How well do first-principles methods describe CsAlF4 (P-62m)?

### Volume
| source | value | notes |
|---|---|---|
| r2SCAN+rVV10 | 15.61 Å³/atom | calculated |
| DFT (r2SCAN) | 16.03 Å³/atom | calculated |
| lab | 16.12 Å³/atom | diffraction |

### Lattice constant a
| source | value | notes |
|---|---|---|
| DFT (r2SCAN) | 9.468 Å | calculated |
| lab | 9.5 Å | diffraction |

### Lattice constant c
| source | value | notes |
|---|---|---|
| DFT (r2SCAN) | 3.716 Å | calculated |
| lab | 3.713 Å | CsCrF4 type |